Simulation summary

| Formula | Symmetry | System | Functional | Volume [Å^3/atom] | observed |
|---|---|---|---|---|---|
| ZnHgSSe | P2/m | - | MS0 | 20.1 | - |
| CCl3F3Si | C2/m | pressurized to 1 GPa | r²SCAN+D4 | 18.9 | CCl3F3Si (C2/m) at ambient pressure: volume = 21.24 Å³/atom (diffraction) |
| ordered Al0.625Ga0.375N | C222 | - | DFT-r2SCAN | 8.7 | - |
| Mg5SnS4Te2 | P3m1 | - | DFT-PBEsol | 27.5 | - |